Calculated properties

monoclinic HfO$_2$ in P2$_1$/c, #14 | vdW-DF-cx | theoretical band-gap energy: 3.91 eV; vs experiment: band gap = 5.8 eV (monoclinic)
HfPtSSe$_3$ in P3m1, #156 | PBE+D3(BJ) | lattice parameter a: 3.690 Å | cell parameter along the c axis: 11.19 Å | D$_{calc}$: 8.091 g/cc | mean nearest-neighbour distance: 2.548 Å
Ga$_3$PBiSb in Cm, #8 | DFT-LDA (remark: doubtful) | DOS within ~0.2 eV of E$_F$: 0.030 states/eV per atom
HfZr$_3$O$_8$ in C222, #21 | DFT (PBEsol) | arithmetic mean of the Voigt and Reuss shear moduli: 39.98 GPa | Young's modulus (Voigt–Reuss–Hill average): 111.9 GPa | Poisson's ratio (Hill): 0.399 | aggregate compressional wave velocity V$_P$: 6.476 km/s | transverse elastic wave velocity in the polycrystal: 2.652 km/s
BaSrIrO$_4$ in I4mm, #107, biaxially strained by +1.2% in the (001) plane | DFT (PBEsol) | strain perpendicular to the (001) plane: -0.663 %
WMoS4 in R3m, -1.5% uniaxial strain along [1-100] | PBE+D3(BJ) | directional harmonic mean hole mass ⟨1/m$_h$*⟩⁻¹: 0.685 m0 | strain energy E$_s$: 2.948 meV atom⁻¹ | uniaxial stress (+ tensile, − compressive): -3.547 GPa
Ga$_4$Sb$_3$P in P$\bar{4}$3m, #215, biaxially strained by +1% in the (001) plane | DFT (PBEsol) | D$_{calc}$: 5.303 g/cc | mean nearest-neighbour distance: 2.509 Å | distance from phosphorus to the closest atom in its first coordination shell: 2.435 Å | maximum first-shell bond length around phosphorus: 2.435 Å | strain perpendicular to the (001) plane: -0.906 %
Ti3V3Al2C4 in P3m1, on the lattice of Ti3Ta3Al2C4 | r2SCAN meta-GGA | DOS within ~0.4 eV of E$_F$: 0.471 states/eV per atom
GeTiCSn in Pmm2, #25, biaxially strained by +0.5% in the (001) plane | PET-OMAD-S (machine-learned potential) | atomic volume: 19.1 Å³ per atom
rhombohedral GeSe in R3m | HSE06@PBE | theoretical minimum vertical band gap: 0.434 eV; vs experiment: GeSe (Pnma): smallest direct gap = 1.15 eV (single crystal, room-temperature absorption)
RuFe2Pt in P4/mmm | SCAN (remark: not the ground state) | DOS within ~0.2 eV of E$_F$: 1.229 states/eV per atom | ⟨v$_F$⟩: 2.586 10⁵ m/s | spin polarisation in the vicinity of the Fermi level: -20.61 % | highest spin moment of any atom: 3.217 μB
rock-salt YBi in Fm-3m | DFT (PBE) | bulk modulus B: 55 GPa